Computed values

## Pd3Mg3Al2 (Pmm2), fixed Pd3Cd3Al2 cell
PBE results
density of electronic states g(E) within roughly 0.2 eV on either side of the Fermi level: 0.359 states/eV per atom

## B2 RuGa (Pm-3m)
RPBE results
density of electronic states g(E) within roughly 0.2 eV on either side of the Fermi level: 0.941 states/eV per atom
average Fermi velocity: 4.620 10⁵ m/s

## Hf2CN (R-3m)
PBEsol results
density of electronic states g(E) within roughly 0.2 eV on either side of the Fermi level: 0.220 states/eV per atom
average Fermi velocity: 9.127 10⁵ m/s

## La3NbO7 (Cmcm)
TPSS results
theoretical smallest valence-to-conduction band gap at the same k-point: 3.232 eV

## HgTe (P3221), (0001)-plane biaxial strain: +2%
PBEsol results
electron effective mass: 0.40 mₑ
measured: unstrained HgTe (cubic, F-43m): electron mass = 0.03 m_e

## Ni3Cu2Al5 (P4/mmm), +1.5% [110] uniaxial strain
PBEsol results
theoretical band-gap energy: 0.00 eV

## W3MoGe2Si6 (C2/m)
r2SCAN results
enthalpy of formation: -0.22 eV per atom

## GaAl4Sb5 (R3m)
LDA results
electron effective mass: 0.08 mₑ

## GaBAsSb (Pmm2), -1.5% uniaxial strain along [100]
r2SCAN+D4 results
density of electronic states g(E) within roughly 0.2 eV on either side of the Fermi level: 0.047 states/eV per atom

## Zr3GeO8 (Cm)
PBEsol results
theoretical smallest valence-to-conduction band gap at the same k-point: 3.908 eV

## ZrPbS (P4/nmm), (001)-plane biaxial strain: -3%
PBEsol results
a: 3.856 Å
c: 8.251 Å
calculated density: 8.948 g/cm³
mean nearest-neighbour distance: 2.657 Å
minimum distance from S to its nearest neighbors: 2.623 Å
largest S–ligand distance in the first coordination shell: 2.802 Å

## LiInO2 (I41/amd)
PBEsol results
a: 4.339 Å
c: 9.269 Å
calculated density: 5.852 g/cm³
mean nearest-neighbour distance: 2.174 Å
measured: a = 4.312, c = 9.342 Å (single crystal, diffraction)

## SnGeSeS3 (P1), -1.5% uniaxial strain along [001], other dimensions held
r2SCANh results
theoretical band-gap energy: 2.77 eV

## TaWSSe3 (P3m1), -3.6% biaxial strain in (11-20), no Poisson relaxation
rev-vdW-DF2 results
theoretical band-gap energy: 0.00 eV

## AlScTa2O8 (P2)
SevenNet-l3i5+D3(BJ) (machine-learned potential) results
cell volume per atom: 11.0 Å^3/atom

## sinoite (Si2N2O), (010)-plane biaxial strain: -3.6%
HSE06@PBE results
theoretical band-gap energy: 7.13 eV

## W2S3Se, sheet, +3% uniaxial strain along a shortest lattice vector, other dimensions held
LDA results
remark: doubtful
ionization potential: 5.63 eV

## Zn2WGeO6 (R3)
PBEsol results
calculated density: 6.763 g/cm³
mean nearest-neighbour distance: 1.904 Å
a: 5.292 Å
c: 14.67 Å
mean bond length between the W site and its 6 nearest neighbours: 1.966 Å

## AgCu5Cl6 (P3m1), -1.5% uniaxial strain along [11-20]
LDA results
cell volume per atom: 18.5 Å^3/atom

## MgIn3 (Cmmm)
SevenNet-0 (machine-learned potential) results
remark: doubtful: it relaxed to a cell whose proportions differ from the given one's by over 8%; without LO-TO splitting
top zone-centre optical mode: 157 cm⁻¹

## NiAl3 (R-3m), (0001)-plane biaxial strain: +1.5%
EAM (force field) results
cell volume per atom: 14.4 Å^3/atom

## Mn6O5F7 (C2)
PBE+U results
a: 9.527 Å
b: 6.348 Å
c: 7.946 Å
∠(a, c) of the conventional cell: 116.0 deg

## BeMg2S2Se (P3m1)
PBE0@PBE results
theoretical smallest valence-to-conduction band gap at the same k-point: 4.173 eV

## fluorite-type SnO2
r2SCAN results
B_0: 226 GPa
measured: SnO2 (rutile, P42/mnm): bulk modulus = 203 GPa